DFT results

crystal & space group & system & theory & remark & result & experiment \\
\hline
SnReS₄ & #10 & - & rev-vdW-DF2 & - & density of electronic states g(E) within roughly 0.2 eV on either side of the Fermi level 0.626 states/eV per atom & - \\
Ca₂RuZnO₆ & #87 & - & DFT (r2SCAN) & - & total magnetic moment per atom 0.20 μB per atom & - \\
Li7Mg5Ni4Ag2 & Cm & +1% biaxial strain in the (001) plane, other dimensions held & DFT (r2SCAN) & - & calculated band gap 0.00 eV & - \\
Ga₄N₃P & #8 & - & hybrid DFT (HSE06) & - & calculated band gap 0.50 eV & - \\
Ba₂SOCl₂ & #5 & - & HSE12s & doubtful & hole conductivity effective mass (directional harmonic mean) 3.146 m_0 & - \\
NaGaS₂ & #122 & - & hybrid DFT (HSE06) & - & calculated band gap 3.84 eV & - \\
fergusonite lutetium niobate & - & -1% uniaxial strain along [010] & MACE-MPA-0+D3(BJ) (machine-learned potential) & - & energy relative to the unstrained structure 0.762 meV per atom; uniaxial normal stress (compression negative) -2.079 GPa & - \\
Hf₄C₃ & #166 & - & DFT (PBEsol) & - & B0 185 GPa & - \\
strontium peroxide & #139 & at 3 GPa & DD-RSH-CAM & - & calculated minimum direct energy gap 6.586 eV & - \\
Mn₃Fe₂Co₂ & #160 & +0.5% biaxial strain in the (0001) plane & SevenNet-0 (machine-learned potential) & - & volume per atom 10.8 A^3/atom & - \\
Co₂RuNi₂Al₅ & #99 & - & SevenNet-l3i5 (machine-learned potential) & without LO-TO splitting & highest Γ-point phonon frequency 358 cm⁻¹ & - \\
ZrPtS₄ & #13 & - & r2SCAN+D3(BJ) & - & volume per atom 21.3 A^3/atom & - \\
TiRuAl₃ & #156 & - & hybrid DFT (HSE06) & - & calculated band gap 0.00 eV & - \\
TaTiMoPd & #99 & on the lattice of HfTiMoPd & DFT (PBEsol) & - & density of electronic states g(E) within roughly 0.2 eV on either side of the Fermi level 0.809 states/eV per atom; Fermi velocity averaged over the Fermi surface 3.439 10⁵ m/s & - \\
CIF3 & Cmc21 & +1.5% biaxial strain in the (010) plane, other dimensions held & rev-vdW-DF2 & - & energy relative to the unstrained structure 0.244 meV per atom; average in-plane stress (tensile positive) 0.166 GPa & - \\
alpha-CO & P213 & - & HSE06+D3 & - & strong-absorption onset (α = 10 μm⁻¹) 8.000 eV; reflectance (589 nm) 2.133 %; n at 589 nm 1.342; 589 nm extinction coefficient 0.000; n at 193 nm 1.457; 193 nm extinction coefficient 0.000 & CO (P213): refractive index 1.3 (film, at 632.8 nm, 20 K, laser interferometry) \\
BiSbSe₂Te & #156 & on the lattice of InSbSe2Te & r2SCAN+D3(BJ) & - & calculated band gap 0.56 eV & unstrained BiSbSe2Te (tetradymite solid solution, R-3m): band gap 0.3 eV (77 K, scanning tunneling spectroscopy) \\
Fe2NiZnP & P4/mmm & - & DFT (PBEsol) & not the ground state & B0 122 GPa & - \\
HgZn₄S₃Se₂ & #119 & - & PET-MAD-S 1.6 (machine-learned potential) & - & volume per atom 22.0 A^3/atom & - \\
C₁₀H₅ClO₃ & #2 & - & rVV10 & doubtful & average electron effective mass 7.30 m_0 & - \\
TiTaCu₅Pt & #25 & - & DFT (r2SCAN) & - & volume per atom 13.6 A^3/atom & - \\
SiGe₃ & #115 & - & PET-OMat-S (machine-learned potential) & without LO-TO splitting & highest Γ-point phonon frequency 383 cm⁻¹ & - \\
CdZn₄SSe₄ & #119 & - & evGW0@r2SCAN & - & calculated minimum direct energy gap 2.436 eV & - \\
Ir₇Sn & #225 & - & hybrid DFT (HSE06) & - & minimum optical phonon frequency ω_min at the Γ point (imaginary modes negative) 98.62 cm⁻¹ & - \\